Simulation summary

Task: estimate the r2SCANh result for B substituting for C in Na2PdC2 (P-3m1) (1 in 12) (remark: doubtful).
Answer: calculated width of the largest electronic gap close to EF 0.645 eV, total spin magnetic moment of the cell 1 μ_B and highest spin magnetic moment among all atomic sites 0.274 μ_B
Experimentally, undoped Na2PdC2 (P-3m1) has a smallest direct gap of 2.09 eV (powder, diffuse reflectance).